DFT results

When rhombohedral Ag₃AuSe₂ [R32] (uniaxial strain ∥ [11-20]: -1%) is calculated with r²SCAN, the a is 7.399 Å, the c-axis length is 8.523 Å, the ρ_calc is 8.439 g cm⁻³, the mean nearest-neighbour distance is 2.640 Å, the minimum distance from Au to its nearest neighbors is 2.477 Å and the d_max from Au to its first coordination shell is 2.477 Å. In experiments on unstrained Ag3AuSe2 (fischesserite, I4132), the density is 9.05 g/cm³ (calculated from X-ray cell).

We ran r²SCAN on tetragonal ZrNbGa [I4/mmm] and found that its a is 3.859 Å, its c-axis length is 15.23 Å, its ρ_calc is 7.436 g cm⁻³, its mean nearest-neighbour distance is 2.782 Å and its mean separation ⟨d⟩ between gallium and its 9 closest neighbors is 2.815 Å.

We ran r²SCAN on hexagonal VCoSi [P6₃mc] and found that its a is 3.847 Å, its c-axis length is 5.679 Å, its ρ_calc is 6.295 g cm⁻³ and its mean nearest-neighbour distance is 2.317 Å.

We ran PBEsol on orthorhombic Si₃C [Pmn2₁] and found that its a is 3.352 Å, its cell length b is 5.769 Å, its c-axis length is 6.045 Å, its ρ_calc is 2.735 g cm⁻³, its mean nearest-neighbour distance is 1.920 Å and its minimum distance from Si to its nearest neighbors is 1.901 Å.

When rhombohedral Sc₂GeTe [R3m] is calculated with r²SCAN, the a is 4.006 Å, the c-axis length is 20.41 Å, the ρ_calc is 5.097 g cm⁻³ and the mean nearest-neighbour distance is 2.794 Å.

When cubic InTaO₄ [F-43m] is calculated with HSE06, the a is 8.887 Å, the ρ_calc is 3.405 g cm⁻³ and the mean nearest-neighbour distance is 1.864 Å.

When monoclinic ZnAt₂ [C2/c] is calculated with r2SCAN+D3(BJ), the a is 9.108 Å, the cell length b is 11.84 Å, the c-axis length is 6.634 Å, the ρ_calc is 6.571 g cm⁻³, the mean nearest-neighbour distance is 2.721 Å and the mean separation ⟨d⟩ between zinc and its 4 closest neighbors is 2.722 Å.

We ran r²SCAN on orthorhombic HfGe₂ [Cmcm] (uniaxial strain ∥ [001]: -2%) and found that its a is 3.810 Å, its cell length b is 15.13 Å, its c-axis length is 3.678 Å, its ρ_calc is 10.15 g cm⁻³, its mean nearest-neighbour distance is 2.652 Å and its minimum distance from Ge to its nearest neighbors is 2.564 Å. Experiment gives HfGe2 (Cmcm) a = 3.815, b = 15.004, c = 3.78 Å (diffraction, on the paper's own axes).

When Mg2SSe [P-4m2] (-2.4% uniaxial strain along [001]) is calculated with r²SCAN, the a is 4.140 Å, the c-axis length is 5.648 Å, the ρ_calc is 2.738 g cm⁻³, the mean nearest-neighbour distance is 2.485 Å, the minimum distance from S to its nearest neighbors is 2.464 Å and the d_max from S to its first coordination shell is 2.464 Å.

When tetragonal RbAlO₂ [I-42d] is calculated with r²SCAN, the a is 5.603 Å, the c-axis length is 7.878 Å, the ρ_calc is 3.879 g cm⁻³, the mean nearest-neighbour distance is 2.057 Å and the mean separation ⟨d⟩ between rubidium and its 4 closest neighbors is 2.959 Å.

We ran HSE06 on Cs2SrMg2S4 [C2/m] (+0.8% biaxial strain in the (001) plane) and found that its a is 16.49 Å, its cell length b is 4.287 Å, its c-axis length is 8.182 Å, its ρ_calc is 3.226 g cm⁻³, its mean nearest-neighbour distance is 2.744 Å and its minimum distance from S to its nearest neighbors is 2.389 Å.

We ran HSE06 on orthorhombic Mg₂SiO₄ [Cmc2₁] and found that its a is 2.759 Å, its cell length b is 9.376 Å, its c-axis length is 9.354 Å, its ρ_calc is 3.861 g cm⁻³, its mean nearest-neighbour distance is 1.843 Å and its mean separation ⟨d⟩ between magnesium and its 4 closest neighbors is 2.047 Å. In experiments on Mg2SiO4 (olivine, Pnma), the density is 3.21 g/cm³.

When MgHfAs2 [C2/m] is calculated with r²SCAN, the a is 6.663 Å, the cell length b is 3.846 Å, the c-axis length is 6.780 Å, the ρ_calc is 7.134 g cm⁻³, the mean nearest-neighbour distance is 2.727 Å and the mean separation ⟨d⟩ between arsenic and its 6 closest neighbors is 2.738 Å.

When tetragonal ordered In₀.₇₅Ga₀.₂₅Sb [I-42m] is calculated with r²SCAN, the a is 6.451 Å, the c-axis length is 12.89 Å, the ρ_calc is 5.580 g cm⁻³ and the mean nearest-neighbour distance is 2.734 Å.

When orthorhombic FrK₃Cl₄ [Cmmm] is calculated with HSE06, the a is 9.348 Å, the cell length b is 13.18 Å, the c-axis length is 4.636 Å, the ρ_calc is 2.804 g cm⁻³ and the mean nearest-neighbour distance is 3.221 Å.

When In4AsSb3 [Pmm2] (+2% biaxial strain in the (001) plane) is calculated with r²SCAN, the a is 4.649 Å, the cell length b is 9.320 Å, the c-axis length is 6.285 Å, the ρ_calc is 5.484 g cm⁻³, the mean nearest-neighbour distance is 2.765 Å and the minimum distance from Sb to its nearest neighbors is 2.836 Å.

When KRhSe2 [R3m] (+1.5% biaxial strain in the (0001) plane) is calculated with HSE06, the a is 3.877 Å, the c-axis length is 21.47 Å, the ρ_calc is 5.346 g cm⁻³, the mean nearest-neighbour distance is 2.711 Å, the minimum distance from Se to its nearest neighbors is 2.532 Å and the d_max from Se to its first coordination shell is 2.536 Å.

We ran r²SCAN on orthorhombic InGa₃AsBi₃ [Amm2] and found that its a is 4.450 Å, its cell length b is 8.883 Å, its c-axis length is 12.58 Å, its ρ_calc is 6.849 g cm⁻³, its mean nearest-neighbour distance is 2.631 Å and its minimum distance from Ga to its nearest neighbors is 2.508 Å.

When triclinic Ba₃As₂P₄N₈O₆ [P-1] (uniaxial strain ∥ [001]: -1.2%) is calculated with r²SCAN, the a is 6.411 Å, the cell length b is 7.498 Å, the c-axis length is 7.438 Å, the ρ_calc is 4.730 g cm⁻³, the mean nearest-neighbour distance is 1.753 Å and the minimum distance from Ba to its nearest neighbors is 2.747 Å.

We ran r²SCAN on rhombohedral In₃Ga₅P₂As₆ [R3m] (under 2 GPa pressure) and found that its a is 4.044 Å, its c-axis length is 79.79 Å, its ρ_calc is 5.309 g cm⁻³, its mean nearest-neighbour distance is 2.450 Å, its minimum distance from P to its nearest neighbors is 2.350 Å and its d_max from P to its first coordination shell is 2.532 Å.

We ran PBEsol on monoclinic ordered SnS₀.₄Te₀.₆ [Cm] (-2% (001) biaxial strain) and found that its a is 7.300 Å, its cell length b is 4.215 Å, its c-axis length is 17.93 Å, its ρ_calc is 6.321 g cm⁻³, its mean nearest-neighbour distance is 2.970 Å and its minimum distance from S to its nearest neighbors is 2.879 Å.

We ran r²SCAN on orthorhombic MgHfAg₄ [Cmmm] and found that its a is 4.904 Å, its cell length b is 8.911 Å, its c-axis length is 4.932 Å, its ρ_calc is 9.775 g cm⁻³, its mean nearest-neighbour distance is 2.865 Å and its minimum distance from Hf to its nearest neighbors is 2.866 Å.

We ran PBEsol on monoclinic SrCu₂In₅ [C2/m] and found that its a is 11.46 Å, its cell length b is 7.769 Å, its c-axis length is 4.346 Å, its ρ_calc is 7.309 g cm⁻³, its mean nearest-neighbour distance is 2.707 Å and its conventional-cell β is 112.1 degrees.

When monoclinic PNO [Cc] (+1% (001) biaxial strain) is calculated with HSE06, the a is 6.686 Å, the cell length b is 6.693 Å, the c-axis length is 4.641 Å, the ρ_calc is 2.604 g cm⁻³, the mean nearest-neighbour distance is 1.563 Å and the minimum distance from N to its nearest neighbors is 1.549 Å.